Calculated properties

MACE-MPA-0 (machine-learned potential) run on cubic lutetium dihydride finished: formation energy = -0.8 eV atom⁻¹ [experiment: formation enthalpy = -208 kJ/mol]
DFT (PBEsol) run on K2NiF4-type C2S (I4/mmm, #139), (110) plane strained biaxially by +2% finished: electron effective mass m* = 0.62 mₑ
PBE+D3(BJ) run on GaSbSTe2 (R3m, #160) (remark: without LO-TO splitting) finished: highest Γ-point phonon frequency = 229 cm-1
GFN1-xTB (tight binding) run on beta-titanium finished: V/N = 18 A^3/atom [experiment: volume = 17.68 Å³/atom (298 K, diffraction)]
optB88-vdW run on Sn3Si7 (I-4m2), +1.5% uniaxial strain along [001], other dimensions held finished: D(E) averaged from about 0.2 eV below to about 0.2 eV above EF = 0.124 states/eV per atom
hybrid DFT (HSE06) run on disilicon dinitride oxide (Cmc21, #36) finished: calculated direct band gap = 6.527 eV
AM05 run on potassium bismuth titanium oxide KBiTiO4 (P4/nmm, #129) finished: electron effective mass m* = 0.82 mₑ
DFT (PBEsol) run on rutile VO2 (P42/mnm), +2.4% uniaxial strain along [001] finished: unit-cell parameter a = 4.508 Å, c = 2.874 Å, calculated density = 4.716 g/cc, nearest-neighbor distance averaged over all atoms = 1.914 Å, smallest first-neighbour distance of oxygen = 1.914 Å, first-shell O bond distance (max.) = 1.920 Å [experiment: unstrained VO2 (C4 (rutile type), P42/mnm): density = 4.65 g/cm³; unstrained VO2 (rutile, P42/mnm): a = 4.55, c = 2.86 Å (high-temperature phase, above 68 C)]
PET-OMat-S (machine-learned potential) run on hexagonal close-packed iridium finished: V/N = 15 A^3/atom [experiment: Ir (Fm-3m): volume = 14.15 Å³/atom (diffraction)]
PET-OMat-S (machine-learned potential) run on Ti3Co3Ge2Si (P-6, #174) finished: isotropic shear modulus μ (Hill approximation) = 80.39 GPa, Hill-averaged Young's modulus = 208.0 GPa, elastic constant C11 = 260.4 GPa, elastic constant C12 = 107.0 GPa, elastic constant C13 = 132.8 GPa, elastic constant C33 = 246.6 GPa
DFT (PBEsol) run on PbGeCTe, two-dimensional (2D) nanosheet, both in-plane lattice constants changed by +1% finished: D(E) averaged from about 0.2 eV below to about 0.2 eV above EF = 0.227 states/eV per atom, E_strained − E_unstrained = 3.438 meV atom⁻¹, average in-plane stress (tensile positive) = 2.364 N/m
GFN1-xTB (tight binding) run on GaB4N3P2 (R3m, #160), (0001) plane strained biaxially by +1% finished: E_strained − E_unstrained = 2.402 meV atom⁻¹, average of the two in-plane principal stresses (tension taken as positive) = 3.905 GPa
revPBE run on ruthenium iridium tantalum oxide RuIr2TaO8 (Cmm2, #35) finished: magnetic moment per atom = 0.1 μ_B/atom
PBE0@PBE run on Zr2PbSiO8 (I-4m2), +1.6% uniaxial strain along [001] finished: calculated direct band gap = 4.610 eV
DFT (PBEsol) run on gold nickel oxide AuNiO2 (P-4m2, #115) finished: V/N = 12 A^3/atom
rigid-ion Morse (force field) run on ordered ZrSi0.5Ge0.5O4 (Pmmm, #47), (010) plane strained biaxially by -1% finished: E_strained − E_unstrained = 4.740 meV atom⁻¹, average of the two in-plane principal stresses (tension taken as positive) = -7.076 GPa
DFT (PBEsol) run on lutetium osmium boride LuOs3B2 (P6/mmm, #191), (10-10) plane strained biaxially by -1.6% finished: D(E) averaged from about 0.2 eV below to about 0.2 eV above EF = 0.495 states/eV per atom, E_strained − E_unstrained = 9.916 meV atom⁻¹, average of the two in-plane principal stresses (tension taken as positive) = -7.723 GPa
DFT (PBEsol) run on ordered Hf0.25Zr0.5Ti0.25N (C2/m, #12), +2% uniaxial deformation along [001] finished: V/N = 11 A^3/atom
DFT (PBE) run on Hf5N5O2 (C2/m, #12) finished: V/N = 12 A^3/atom
DFT (PBE) run on H2NiSO5 (C2/c, #15), +1% uniaxial deformation along [001] finished: largest atomic spin magnetic moment = 1.638 Bohr magnetons, E_strained − E_unstrained = 0.187 meV atom⁻¹, tension-positive uniaxial stress = 0.898 GPa
DFT (PBE) run on Li2TaAsO6 (P4/m, #83) finished: calculated density = 5.747 g/cc, nearest-neighbor distance averaged over all atoms = 1.974 Å, unit-cell parameter a = 5.224 Å, c = 3.872 Å, average nearest-neighbor distance at the 6-coordinate As site = 1.874 Å
DFT (PBE) run on indium scandium oxide InSc3O6 (Cm, #8), keeping the InGa3O6 lattice finished: nearest-neighbor distance averaged over all atoms = 1.965 Å, mean radius of the first coordination shell around the scandium site = 2.000 Å
GFN1-xTB (tight binding) run on In2PAs (R3m) finished: isotropic shear modulus μ (Hill approximation) = 18.14 GPa, Hill-averaged Young's modulus = 49.41 GPa, elastic constant C11 = 88.00 GPa, elastic constant C12 = 47.80 GPa, elastic constant C13 = 42.40 GPa, elastic constant C33 = 96.37 GPa
rSCAN run on Ge2SiC (Pmm2, #25), at p = 7.5 GPa finished: D(E) averaged from about 0.4 eV below to about 0.4 eV above EF = 0.114 states/eV per atom
DFT (PBEsol) run on cobalt aluminum oxide spinel (remark: not the ground state) finished: V/N = 9 A^3/atom
DFT (PBE) run on Ba2YTaO6 (Fm-3m) finished: calculated direct band gap = 3.458 eV [experiment: band gap = 4.6 eV (powder, diffuse reflectance)]
DFT (r2SCAN) run on lanthanum aluminum oxide (P3m1, #156) finished: calculated direct band gap = 3.320 eV [experiment: LaAlO3 (perovskite, R-3c): band gap = 5.6 eV]
DFT (PBE) run on GeSi3C6 (R3m) finished: D(E) averaged from about 0.2 eV below to about 0.2 eV above EF = 0.169 states/eV per atom
PBE+U run on AuCoO3 (Cmcm) finished: V/N = 12 A^3/atom
DFT (PBEsol) run on PbSiCSn (Cm, #8), at p = 0.5 GPa finished: V/N = 20 A^3/atom
GW (G0W0 from LDA) run on ordered Hf0.5Ti0.5O2 (P-4m2, #115) finished: calculated band gap Eg = 3.9 eV [experiment: Hf0.5Ti0.5O2 (orthorhombic, Pbcn): optical gap = 3.42 eV (nanostructure, nanocrystalline sputtered film, allowed indirect transition, optical transmission)]
vdW-DF-cx run on Cd5Hg3Te8 (Pm), Pm order with 33% unlike pairs finished: calculated direct band gap = 0.151 eV